DFT results

Sc3InGaN5 (Imm2) by r2SCAN → calculated largest spacing between adjacent energy levels near the Fermi level 1.413 eV, calculated HOMO-LUMO gap 1.413 eV
CuZn2AlS4 (I-42m), Ti substitutional on Al (Ti_Al), sublattice concentration 1/5 by GW (G₀W₀@r2SCAN) → calculated largest spacing between adjacent energy levels near the Fermi level 1.363 eV, calculated HOMO-LUMO gap 1.363 eV
chalcopyrite cadmium silicon phosphide, Bi substitutional on Cd (Bi_Cd), sublattice concentration 1/10 by HSE06 → calculated largest spacing between adjacent energy levels near the Fermi level 0.535 eV, calculated HOMO-LUMO gap 0.113 eV, total spin moment per cell 1 μ_B, largest local magnetic moment (spin contribution) 0.206 μ_B [observed: undoped CdSiP2 (chalcopyrite, I-42d): band gap = 2.2 eV (0 K)]
MgCdS2 (P3m1), neutral S vacancy (next to 3 Cd and 1 Mg), 32-atom cell by revM06 → calculated largest spacing between adjacent energy levels near the Fermi level 3.294 eV, calculated HOMO-LUMO gap 3.294 eV
Na2GaI3 (C2/m) by SG4 → calculated largest spacing between adjacent energy levels near the Fermi level 2.301 eV, calculated HOMO-LUMO gap 2.301 eV
Ti3Ni4As4 (I-42m), Ge substituting for As (site 2 of 2), 1 in 12 by HSE06 → calculated largest spacing between adjacent energy levels near the Fermi level 0.911 eV, calculated HOMO-LUMO gap 0.000 eV
SrCaY4S8 (R3m), neutral S vacancy (next to 1 Ca, 1 Sr and 2 Y), 28-atom cell by OFR2 → calculated largest spacing between adjacent energy levels near the Fermi level 2.018 eV, calculated HOMO-LUMO gap 0.314 eV
RbZn2BO3Cl2 (R32), Hg substitutional on B (Hg_B), sublattice concentration 1/4 by PBEsol → calculated largest spacing between adjacent energy levels near the Fermi level 2.748 eV, calculated HOMO-LUMO gap 0.374 eV [observed: undoped RbZn2BO3Cl2 (R32): optical gap = 6.25 eV (UV absorption edge)]
Hf2Zr2S3Se5 (P1) by MS0 → calculated largest spacing between adjacent energy levels near the Fermi level 0.591 eV, calculated HOMO-LUMO gap 0.591 eV
monoclinic lanthanum tantalate by GW (G₀W₀@r2SCAN) → calculated largest spacing between adjacent energy levels near the Fermi level 5.174 eV, calculated HOMO-LUMO gap 5.174 eV
RbSn2Cl5 (I4/mcm), Ga substitutional on Sn (Ga_Sn), dopant: Ga, 25% by PBEsol → calculated largest spacing between adjacent energy levels near the Fermi level 1.784 eV, calculated HOMO-LUMO gap 0.560 eV
Na2CaPbCl6 (R3), Br substitutional on Cl (Br_Cl) (site 2 of 2), sublattice concentration 1/18 by HSE06 → calculated largest spacing between adjacent energy levels near the Fermi level 5.354 eV, calculated HOMO-LUMO gap 5.354 eV
Sr3Ga3Ge2TaO14 (P321), Sn substitutional on Ga (Sn_Ga), sublattice concentration 1/6 by r2SCAN → calculated largest spacing between adjacent energy levels near the Fermi level 3.677 eV, calculated HOMO-LUMO gap 0.000 eV
Cu2MoSe4, vanadium substitutional on Mo in a sheet, sublattice concentration 1/4 by r2SCAN → calculated largest spacing between adjacent energy levels near the Fermi level 1.012 eV, calculated HOMO-LUMO gap 0.000 eV
CdZn3S3Te (Cm), neutral Te interstitial, 32-atom cell by PBEsol → calculated largest spacing between adjacent energy levels near the Fermi level 0.428 eV, calculated HOMO-LUMO gap 0.428 eV
PbVO3Cl (Pnma), neutral Pb interstitial, 48-atom cell by r2SCAN → calculated largest spacing between adjacent energy levels near the Fermi level 1.392 eV, calculated HOMO-LUMO gap 0.517 eV [observed: undoped PbVO3Cl (Pnma): band gap = 2.25 eV (powder, diffuse reflectance)]